Simulation summary

* hexagonal Zr3Ti2Ge3 (space group P63/mcm): r²SCAN total magnetic moment per atom 0.00 μB/atom
* tetragonal AlTiO3F (space group P42/m): r²SCAN G 83 GPa, Young's modulus 219 GPa
* rhombohedral AgNiVO4 (space group R-3): r2SCAN+rVV10 density 5.08 g/cm^3, decomposition energy (negative if stable) 48 meV atom⁻¹, cohesive energy per atom 5.17 eV/atom
* orthorhombic perovskite LaScO3: r2SCAN+rVV10 total magnetic moment per atom 0.00 μB/atom
* Hf9TiSnO21 (space group P-1): r²SCAN atomic volume 11.8 Å^3/atom
* orthorhombic VRu6Ir2 (space group Cmcm): r²SCAN current spin polarization (I_maj − I_min)/(I_maj + I_min) 0.00 %, smallest unscreened plasma frequency for any polarisation direction 4.00 eV, maximum directional plasma frequency ω_p,max 4.22 eV, ρλ product 11.3 10⁻¹⁶ Ω m², ρλ along the best axis 11.0 10⁻¹⁶ Ω m², ρλ figure of merit along the least favorable axis 11.7 10⁻¹⁶ Ω m²
* monoclinic Ti7Mo2C6Sb2 (space group C2/m): r²SCAN density 6.14 g/cm^3, decomposition energy (negative if stable) 44 meV atom⁻¹, cohesive energy per atom 6.30 eV/atom, DOS at E_F 0.48 per eV per atom
* TmMg7B16 (space group P6/mmm): r²SCAN density 3.60 g/cm^3, decomposition energy (negative if stable) 21 meV atom⁻¹, DOS at E_F 0.20 per eV per atom
* rhombohedral HfTaB4 (space group R3m): r²SCAN bulk modulus 278 GPa
* chalcopyrite AgAlS2: HSE06 theoretical minimum direct band gap 3.21 eV, theoretical band gap including spin-orbit coupling 3.20 eV; vs measured: band gap 3.19 eV (single crystal, 300 K, thermoreflectance), band gap 3.13 eV (single crystal, room-temperature gap)
* Ni5Be6 (space group Immm): r²SCAN ΔH_f -0.33 eV/atom
* Ni2TiO4 (space group Fd-3m): r2SCAN+U+rVV10 atomic volume 10.3 Å^3/atom
* tetragonal HgSnAs2 (space group P-4m2): r2SCAN+rVV10 density 6.94 g/cm^3, decomposition energy (negative if stable) 40 meV atom⁻¹, cohesive energy per atom 2.60 eV/atom, DOS at E_F 0.05 per eV per atom
* monoclinic Ba2Sb2O5 (space group P21/m): r²SCAN ΔH_f -2.27 eV/atom
* trigonal PdAlTe2 (space group P-3m1): r2SCAN+rVV10 decomposition energy (negative if stable) 147 meV atom⁻¹, DOS at E_F 0.29 per eV per atom
* monoclinic RbKBa5Nb8O26 (space group P2/m): r²SCAN atomic volume 15.7 Å^3/atom
* tetragonal CsPt3Ga4 (space group P4/mmm): r²SCAN G 14 GPa, Young's modulus 36 GPa
* monoclinic Mg3Be4Te7 (space group P21): r²SCAN atomic volume 27.0 Å^3/atom
* AuCu3-type LuPt3: r²SCAN atomic volume 16.6 Å^3/atom; vs measured: volume 16.33 Å³/atom (diffraction)
* Zr2NbGe2 (space group Immm): r²SCAN atomic volume 18.8 Å^3/atom
* trigonal Ni3IrPt2 (space group P3m1): r²SCAN total magnetic moment per atom 0.00 μB/atom
* cubic PtCu (space group Fd-3m), (331) surface plane: r²SCAN surface energy γ 1.88 J/m2
* orthorhombic NbMoPS2 (space group Pnma): r²SCAN total magnetic moment per atom 0.00 μB/atom
* tetragonal ZnAl2GeAs4 (space group I-42m): r2SCAN+rVV10 bulk modulus 75 GPa